Formula; Space group; Theory; Remark; Result; lab value
corundum-type Ta2Mg4O9; -; r2SCAN+rVV10; without LO-TO splitting; highest phonon wavenumber at q = 0 (without LO–TO splitting) 822 cm-1; highest zone-centre phonon 823 cm⁻¹ (powder, 84 K, Raman scattering)
EuKGeS4; P21; PBE+D3; -; "cell length a 6.618 angstrom; b lattice parameter 6.485 angstrom; cell length c 8.631 angstrom; β 108.24 deg"; -
Pd3Li2B; P4332; optB86b-vdW; -; volume 13.0 Å^3/atom; volume 12.83 Å³/atom (diffraction)
TiBi12O20; I23; rev-vdW-DF2; -; "isotropic shear modulus 32.3 GPa; isotropic modulus of elasticity E 81.9 GPa; ν (polycrystalline) 0.267; elastic constant C11 122 GPa; elastic constant C12 27.1 GPa; elastic constant C13 27.1 GPa"; C11 112 GPa (295 K, piezoelectric resonance), C12 28 GPa (295 K)
delafossite InAgO2; R-3m; rVV10; -; volume 15.4 Å^3/atom; volume 14.63 Å³/atom (diffraction)
orthorhombic FeLuO3; Pnma; vdW-DF-cx; in its own antiferromagnetic order; net magnetization 0.00 μB per atom; saturation moment per atom 0.0108 μB (orthoferrite, in a saturating field, weak ferromagnetic moment of canted antiferromagnet)
FeBr2; P-3m1; PBE0; -; "cell length a 3.794 angstrom; cell length c 7.073 angstrom"; a = 3.772 Å (CdI2 type)
Tl3PS4; Pnma; revPBE+D3; D3 may have made this false; "cell length a 9.316 angstrom; b lattice parameter 11.687 angstrom; cell length c 9.630 angstrom"; a = 8.733, b = 10.849, c = 8.959 Å (diffraction, on the paper's own axes)